DFT results

Experimentally, TbNi2Si2 (I4/mmm) has a volume of 14.90 Å³/atom (diffraction). r2SCAN gives TbNi2Si2 [I4/mmm] a volume per atom of 14.8 Å³ per atom.